Computed values

Q: What does hybrid DFT (HSE06) give for Ba2ScTaO6 (space group I4/m, No. 87) (lattice parameters set to Sr2ScTaO6 values)?
A: The calculated band-gap energy is 4.76 eV.
In the lab, unstrained Ba2ScTaO6 (Fm-3m) shows a band gap of 4.66 eV (powder, diffuse reflectance).

Task: estimate the HISS result for Pd7Cd (space group Fm-3m, No. 225) (-2.4% uniaxial deformation along [110]).
Answer: V/N 15.4 Å³/atom

Task: estimate the DFT-PBEsol result for Sr2Sn (space group Fm-3m, No. 225) (under 8 GPa pressure).
Answer: V/N 33.8 Å³/atom
As measured, Sr2Sn (Pnma) at ambient pressure has a volume of 37.95 Å³/atom (diffraction).

Task: estimate the vdW-DF-C09 result for CaMgSe2 (space group R3m, No. 160).
Answer: mh* (harmonic average over directions) 0.376 m_e and ΔE (vs. R-3m phase) 79.03 meV/atom

Task: estimate the DFT-PBEsol result for zinc-blende Si0.5Ge0.5.
Answer: Γ-point frequency of the computational cell's topmost phonon branch 406.6 cm^-1

Q: What does PET-MAD-S 1.6 (machine-learned potential) give for ordered ZnS0.5Te0.5 (space group R3m, No. 160)?
A: The V/N is 23.9 Å³/atom.

Q: What does vdW-DF-C09 give for ordered Zr0.5Ti0.5S2Br1.5Cl0.5 (space group P1, No. 1)?
A: The mh* (harmonic average over directions) is 1.474 m_e.

Task: estimate the DFT (r2SCAN) result for Ru5TiSi4 (space group P4/mmm, No. 123).
Answer: ρph(300 K) in the ab plane 8.963 micro-ohm cm, phonon-limited resistivity along the c axis at 300 K 27.23 micro-ohm cm, EPC constant λ 0.259 and conduction-electron mean free path at 300 K 20.19 nm

Task: estimate the SevenNet-l3i5 (machine-learned potential) result for ceria (CeO2) (space group Fm-3m) (-3% biaxial strain in the (110) plane).
Answer: strain energy 20.59 meV/atom and average in-plane normal stress (+ tensile, − compressive) -8.323 GPa

Q: What does MACE-MPA-0 (machine-learned potential) give for B3N2As (space group P3m1)?
A: The V/N is 8.3 Å³/atom.

Q: What does rMS-RPBEl give for Ba2NbS2Se2 (space group I4/mmm, No. 139)?
A: The mean density of states in a window of roughly ±0.2 eV centred on EF is 0.551 states/eV per atom.

Task: estimate the WC result for MgZnHgO3 (space group P2/m, No. 10).
Answer: V/N 11.9 Å³/atom